At the r²SCAN level, ordered InP₀.₅As₀.₅ (P4̄m2, #115) (remark: without LO-TO splitting) shows a top optical phonon of 297 cm⁻¹. According to rev-vdW-DF2, CoGeH3 (Cmcm) has an energy of formation of 0.23 eV per atom. According to SevenNet-0 (machine-learned potential), As1 F1 Hg2 (R3m, #160) (remark: doubtful: it relaxed to a cell whose proportions differ from the given one's by over 8%; without LO-TO splitting) has a top optical phonon of 186 cm⁻¹. At the GGA-PBEsol level, a two-dimensional crystal of S3 Se1 Ta1 W1 (uniaxial strain εyy = +1%, y in-plane and ⊥ shortest lattice vector) (remark: doubtful) shows a work function of 5.67 eV. According to DFT-LDA, rock-salt scandium(III) nitride ((001)-plane biaxial strain: -3%) has a volume of 10.4 Å³ per atom. When unstrained ScN (Fm-3m) is measured, the volume is 11.46 Å³/atom (diffraction). At the GGA-PBE level, B1 Fe3 P1 (Cmcm, #63) shows a lattice constant a of 3.337 Å, a lattice constant b of 8.743 Å and a lattice constant c of 6.891 Å. According to PBEsol+D3(BJ), Ca1 Cd2 Cl8 Mg1 (P2/m, #10) (shear strain of +3.38% between the [010] and [100] directions) has a theoretical smallest direct gap of 3.659 eV. According to SevenNet-l3i5 (machine-learned potential), Al4 Cu3 Li1 O8 (C2, #5) ((010)-plane biaxial strain: -1%) has a volume of 11.6 Å³ per atom. At the GW (G0W0 from PBE) level, O6 Si2 Ti1 (I4/mmm, #139) shows a theoretical band gap of 1.47 eV. According to GGA-PBEsol, C4 Si2 Ta3 Ti3 (P3m1, #156) has a volume of 12.2 Å³ per atom. At the GGA-PBE level, Al2 Co1 Cu1 (P4/mmm, #123) shows an elastic constant C13 of 124.5 GPa, an elastic constant C33 of 165.0 GPa, an elastic constant C44 of 114.6 GPa and a largest spin moment on one atom of 0.528 μB. At the rigid-ion Morse (force field) level, Ba2 O6 Ti1 Zr1 (P4/mmm, #123) shows a lowest optical phonon at the zone centre (negative if imaginary) of 105.3 cm⁻¹. According to PBE+D3(BJ), silver indium ditelluride (P4̄m2, #115) has a lowest optical phonon at the zone centre (negative if imaginary) of 25.60 cm⁻¹. At the RPBE level, B1 Ba2 Cl17 Zr6 (I4/m, #87) (under 0.5 GPa) shows a theoretical smallest direct gap of 1.181 eV. At the MACE-MPA-0 (machine-learned potential) level, Hf2 N6 Nb3 Ti1 (P3m1, #156) shows an energy of formation of -1.40 eV per atom. According to GGA-PBE, a two-dimensional crystal of Se4 Sn1 Ti1 has a work function of 5.93 eV. At the GW (G0W0 from PBE) level, C40 chromium disilicide shows a theoretical band gap of 0.47 eV. In the lab, it shows a band gap of 0.35 eV. According to r²SCAN+D3(BJ), Ga2 In6 Se5 Te3 (Pm, #6) has a volume of 30.7 Å³ per atom. According to r²SCAN, Cd3 Y1 (Fm3̄m, #225) (under 1 GPa) has a density of states within about 0.2 eV of the Fermi level of 0.297 states/eV per atom and a mean Fermi velocity of 9.082 10⁵ m/s. According to LDA (VWN), AlBN2 (P-6m2) (at 1.5 GPa) has a theoretical band gap of 2.10 eV. At the PW91 level, Ag3 Au3 Sn2 (Pmm2, #25) shows a density of states within about 0.2 eV of the Fermi level of 0.267 states/eV per atom. According to SCAN, Hf2 Nb1 O8 Ti1 (Pmmm, #47) ((100)-plane biaxial strain: +2.4%) has a theoretical band gap of 0.00 eV. According to DFT-LDA, Au1 Ga1 Te2 (P3m1, #156) ((0001)-plane biaxial strain: +2%) has a lattice constant a of 4.480 Å, a lattice constant c of 6.947 Å, a density of 7.178 g/cm³, a mean distance to the nearest neighbour of 2.656 Å, a shortest distance from Te to its first shell of neighbours of 2.603 Å and a longest distance from Te to its first shell of neighbours of 2.791 Å. At the r²SCAN level, Mn2 O6 Pt1 (P4₂/mnm, #136) shows a largest spin moment on one atom of 2.950 μB.